Simulation summary

crystal; symmetry; system; measured; functional; result
β-selenium dioxide; -; -; SeO2 (P42/mbc): volume = 14.65 Å³/atom (173 K, diffraction); optB86b-vdW; volume 14 Å³/atom
Rb7Au5O2; #71; -; -; DFT-r2SCAN; magnetic moment 0.0 μB/atom
Y4Pt3Si; Pmc21; -; -; DFT-r2SCAN; volume 22 Å³/atom
Na2PtAg3; #166; -; -; DFT-r2SCAN; formation energy -0.2 eV/atom
MgAg; #141; -; MgAg (Pm-3m): resistivity = 4.873 μΩ cm; DFT-PBEsol; resistivity at 300 K 5 μΩ cm
PbSn(OH)4; #5; gap: HSE06, wavelength: 589, thickness: 500; -; an independent-particle absorption spectrum (r2SCAN+rVV10, shifted to HSE06's gap); "calculated height of the onset of absorption above the band gap 0.04 eV; spread of the onset of absorption between polarisations 0.35 eV; absorption coefficient at 589 nm 0.00 per μm; limiting solar efficiency of a film 500 nm thick 0.0 %; refractive index at 589 nm 2.02; birefringence at 589 nm 0.089"
Tl2CuScBr6; #225; -; -; DFT-r2SCAN; formation energy -1.2 eV/atom
MnPS3; C2/m; -; ordered moment = 4.43 μB (for Mn, by neutron diffraction); r2SCAN+rVV10; "largest atomic moment 4.33 μB; magnetisation 0.00 T; lead of parallel spins over the best other order -59 meV per magnetic atom"
TaNbS2Cl2; P3m1; -; -; vdW-DF-cx; highest vibration at Γ, without the longitudinal shift 441 cm⁻¹
Li2Ge2Br3Cl3; R3; -; -; PBE0; band gap by PBE0 5.09 eV
PdGa2; #225; -; -; DFT-r2SCAN; "share of sunlight that a flat surface absorbs 22 %; plasmonic quality −ε1/ε2 at 633 nm 1.81; reflectance at 633 nm 79 %; transmittance of daylight through a film 10 nm thick 41 %; contrast of the reflectance between polarisations at 633 nm 0 points; mean ε2 of the transitions between bands from 800 to 2500 nm 18.7"
Na2ZnNCl; #123; -; -; DFT-HSE06; calculated band gap 2.3 eV
AgOsO2Cl2; #38; -; -; DFT-r2SCAN; "width of the clear window above the lowest plasmon 0.66 eV; width of the hyperbolic range of photon energy 2.04 eV; chroma C* 60; lightness L* 73; redness a* 9; yellowness b* 59"
LaCuTe2; #156; -; -; r2SCAN+rVV10; "density 6.29 g/cm³; energy above competing phases 116 meV/atom; cohesive energy 4.46 eV/atom"
KVMo2O9; #8; -; -; DFT-r2SCAN; "density 3.88 g/cm³; energy above competing phases 11 meV/atom; cohesive energy 5.51 eV/atom"
SbBO4; #82; -; -; r2SCAN, static, by perturbation theory; "powder-averaged static d 6.42 pm/V; largest static d for like polarisations 8.77 pm/V"